DFT results

Formula	Symmetry	System	Method	Remark	Result	measured
Li5ReN4 (lithium rhenium nitride)	Pmmn, No. 59	-	DFT (PBEsol)	-	unit-cell parameter a 6.592 Å; unit-cell parameter b 6.682 Å; c-axis lattice parameter 4.866 Å; mass density 4.291 g cm⁻³; mean nearest-neighbour (NN) spacing 1.937 Å; minimum interatomic distance 1.827 Å	a = 6.726, b = 6.632, c = 4.896 Å (293 K, powder X-ray diffraction, on the paper's own axes)
GdNi2	Fd-3m	Lu substituting for Gd, 1 in 8	DFT (r2SCAN)	-	density of states within about 0.4 eV of the Fermi energy 0.602 states/eV per atom; spin polarization around the Fermi energy 16.90 %; total spin magnetic moment of the cell 49.88 μ_B; maximum atom-resolved spin moment 6.890 μ_B	-
TlMo2O2Cl7	P-1, No. 2	Sb_Mo (5-fold site), 1 in 8	hybrid DFT (HSE06)	doubtful: it includes the strain energy of another functional's geometry	substitutional energy 3.58 eV	-
hexagonal pentatitanium trisilicide	-	Na_Ti (15-fold site), 1 in 20	DFT (r2SCAN)	-	substitutional energy 2.92 eV	-
Ga4Se3S2	C2/m	-	MS0	doubtful: it includes the strain energy of another functional's geometry	enthalpy of formation -0.40 eV per atom	-
CdZn2O3 (cadmium zinc oxide)	Cc, No. 9	(010) facet, 15.1 Å film	HISS	-	theoretical smallest direct gap 2.721 eV	-
VNbO4 (vanadium niobium oxide)	I4_1/a, No. 88	(001) facet, 12.6 Å film	PBEsol+U	doubtful	total magnetic moment per atom 0.20 μ_B/atom	-
Mn4Al13Si4 (manganese aluminum silicide)	I-4m2, No. 119	Fe_Mn, 1 in 8	DFT (r2SCAN)	doubtful	density of states within about 0.4 eV of the Fermi energy 0.368 states/eV per atom; spin polarization around the Fermi energy 10.11 %	-
ordered Ta0.8Nb0.2Ir	P4/mmm, No. 123	Ti_Ta (site 2 of 2), 1 in 16	DFT (r2SCAN)	-	substitutional energy -0.42 eV	-
Ca2PbBr6 (calcium lead bromide)	-	Cl_Br (next to 1 Ca and 2 Pb) in a sheet, 1 in 18	hybrid DFT (HSE06)	-	electron affinity χ 3.23 eV	-
intermetallic Pt2Al3	P-3m1, No. 164	As_Pt, 1 in 18	optB86b-vdW	doubtful: it includes the strain energy of another functional's geometry	substitutional energy 3.27 eV	-
intermetallic YIr4Ga6	I-42m, No. 121	(001) facet, 13.8 Å film	DFT (PBEsol)	-	surface energy per unit area 1.75 J m⁻²	-
SbSBr	Pnma	neutral S-on-Sb antisite, 24-atom cell, from the pure elements	r2SCAN+D3(BJ)	-	E_form 2.17 eV	-
Na2YScSe4 (sodium yttrium scandium selenide)	P2/m, No. 10	-	AM05	-	enthalpy of formation -1.62 eV per atom	-
ZnGa4GeN6	Cm	Sn substituting for Ga (site 1 of 2), 1 in 12	DFT-LDA	doubtful: it includes the strain energy of another functional's geometry	substitutional energy 2.99 eV	-
In3Ga2Te3Se2	I4/mmm, No. 139	(100) facet, 4.2 Å film	hybrid DFT (HSE06)	doubtful: it includes the strain energy of another functional's geometry	surface energy per unit area 0.07 J m⁻²	-
LaRhSb2 (lanthanum rhodium antimonide)	P4/nmm, No. 129	-	DFT (PBEsol)	-	C33 97.57 GPa; C44 49.18 GPa; Hill-averaged Poisson ratio 0.288; longitudinal wave velocity of the polycrystalline aggregate 3.961 km/s; shear sound speed (polycrystalline) 2.161 km/s; Debye temperature from elastic wave velocities 248.1 K	-
PtNi6AgAl8	Cmmm	neutral Ag-on-Ni antisite (site 3 of 3), 32-atom cell, from the pure elements	DFT (PBEsol)	-	E_form 1.51 eV	-
Zr2CoSi (zirconium cobalt silicide)	Pmc2_1, No. 26	(010) facet, 15.9 Å film	optB88-vdW	-	E_vac − EF 3.64 eV	-
intermetallic FeCo2	C2/m, No. 12	(110) facet, 13.6 Å film	DFT (PBEsol)	-	surface energy per unit area 2.86 J m⁻²	-
HfAgGe2 (hafnium silver germanide)	P4/nmm, No. 129	(100) facet, 9.6 Å film	DFT (r2SCAN)	-	surface energy per unit area 1.60 J m⁻²	-
intermetallic NbMoCr4	F-43m, No. 216	W_Mo, 1 in 4	DFT (r2SCAN)	-	substitutional energy -0.13 eV	-
Hf4ZnN2 (hafnium zinc nitride)	P2_1/m, No. 11	-	hybrid DFT (HSE06)	-	density of states within about 0.4 eV of the Fermi energy 0.243 states/eV per atom	-
Bi2S2Te	R3m, No. 160	2D slab, 1 layer	sX-LDA	doubtful	electron affinity χ 5.44 eV	-